Calculated properties

PET-OMat-S (machine-learned potential) run on WRu₂Zn (space group Fm3̄m), at a pressure of 10 GPa finished: volume = 13.8 Å³/atom
SevenNet-l3i5 (machine-learned potential) run on Ti₂VMoC₄ (space group R3m) (remark: without LO-TO splitting) finished: highest Γ-point phonon frequency = 738 cm^-1
DFT (PBEsol) run on SrCa₃Te₃S (space group Amm2) finished: theoretical band gap = 1.30 eV
LAK run on Sc₃AlN₄ (space group C2/m) finished: theoretical direct band gap = 1.941 eV
rev-vdW-DF2 run on Cs₂Ag₂HfSe₄ (space group C222) finished: volume = 31.9 Å³/atom
r2SCAN meta-GGA run on BeZn₂Te₃ (space group Cc) finished: low-frequency dielectric constant = 9.8
DFT (PBEsol) run on Al₂STe₂ (space group Imm2), with the lattice vectors of Ga₂STe₂ finished: theoretical band gap = 1.98 eV
HISS run on Lu₄Al₃N₇ (space group R3m) finished: average electron effective mass = 0.34 m_0
PET-OMat-S (machine-learned potential) run on TaV₂Ru₃Co₃Pt₃ (space group P1̄) finished: volume = 13.5 Å³/atom
DFT (PBEsol) run on SrMgZnGa₂ (space group I4̄m2), +1.5% biaxial strain parallel to (110) finished: lowest optical phonon frequency at Γ (imaginary shown as negative) = 89.74 cm^-1
rVV10 run on GaSb₃Se₄Te₂ (space group R3m), +0.8% biaxial strain parallel to (0001) (remark: without LO-TO splitting) finished: highest Γ-point phonon frequency = 181 cm^-1
MACE-MPA-0 (machine-learned potential) run on InAl₃P₃Sb (space group P3m1) finished: shear modulus (VRH average) = 32.40 GPa, VRH Young's modulus = 84.70 GPa, elastic stiffness c11 = 115.5 GPa, elastic stiffness c12 = 55.98 GPa, elastic stiffness c13 = 44.92 GPa, elastic stiffness c33 = 136.2 GPa
PET-MAD-S 1.6 (machine-learned potential) run on MoRu₂Si (space group P4/mmm) finished: bulk modulus = 244 GPa
DFT-LDA run on LuAgSSe (space group R3̄m) finished: volume = 21.0 Å³/atom
PBEsol+DMFT run on ZrNb2ReS8 (space group P3m1), -0.8% biaxial strain in the (0001) plane finished: highest long-lived on-site d-electron moment in the paramagnetic (PM) phase = 0.277 μB, instantaneous d-shell moment (maximum over sites) = 1.697 μB, quasi-particle mass in units of the bare band mass = 1.146
HSE06 hybrid DFT run on Ge₂Sn₅C (space group Pmm2) (remark: without LO-TO splitting) finished: highest Γ-point phonon frequency = 556 cm^-1
HSE03 run on ε-tetramanganese nitride, at a pressure of 12 GPa finished: theoretical band gap = 0.00 eV
SCAN+rVV10 run on Zr₃Te (space group Pm3̄n) finished: formation enthalpy = -0.45 eV atom⁻¹
DFT-LDA run on AgCuTlInS₄ (space group I4̄) finished: formation enthalpy = -0.43 eV atom⁻¹
DFT (PBEsol) run on Sr2AsI (space group R-3m) finished: theoretical band gap = 1.34 eV
HSEsol run on Ba₂ScO₃F (space group P4/nmm), with the lattice vectors of Ba₂YO₃F finished: theoretical band gap = 5.23 eV
r2SCAN+rVV10 run on Nb₂Pd (space group Fmmm) finished: density of states within about 0.2 eV of the Fermi energy = 0.672 states/eV per atom, ⟨v_F⟩ = 5.318 10⁵ m/s
optB86b-vdW run on Ta₂HfSi₃C₆ (space group P3m1) finished: formation enthalpy = -0.02 eV atom⁻¹
vdW-DF run on rubidium orthovanadate (space group P4̄3m) finished: volume = 23.6 Å³/atom
DFT (PBEsol) run on Al₂BP₂As (space group P3m1), +0.5% biaxial strain parallel to (0001) finished: theoretical band gap = 0.95 eV
DFT (PBEsol) run on Ca₄Sn₂Te₃Se₃ (space group C2/m) (remark: doubtful: it relaxed to a cell whose proportions differ from the given one's by over 8%) finished: volume = 28.6 Å³/atom
PET-MAD-S 1.6 (machine-learned potential) run on SrMgZn₂Ge₂ (space group P3̄m1), -2.4% biaxial strain parallel to (0001) (remark: without LO-TO splitting) finished: highest Γ-point phonon frequency = 245 cm^-1
r2SCAN meta-GGA run on BaLaNO (space group R3m), +1.5% biaxial strain parallel to (101̄0), zero out-of-plane strain (remark: without LO-TO splitting) finished: highest Γ-point phonon frequency = 438 cm^-1
MACE-MPA-0 (machine-learned potential) run on MoCr7 (space group I4/mmm), +2% biaxial strain in the (001) plane finished: lowest optical phonon frequency at Γ (imaginary shown as negative) = 149.2 cm^-1
PET-MAD-S 1.6 (machine-learned potential) run on tungsten monosulfide (space group I4₁md) finished: lowest optical phonon frequency at Γ (imaginary shown as negative) = 52.26 cm^-1
DFT-LDA run on Heusler MnCo₂Sn finished: magnetization M = 1.25 μB per atom [lab value: saturation moment per atom 1.27 μB (saturation magnetisation)]
r2SCAN meta-GGA run on Ag₂Al₂S₃Te (space group C2) finished: a-axis lattice constant = 12.04 angstrom, unit-cell parameter b = 5.794 angstrom, c-axis length = 6.031 angstrom, crystal density = 4.390 g/cm^3, mean nearest-neighbour distance = 2.382 angstrom, angle β between the conventional lattice vectors a and c = 117.4 °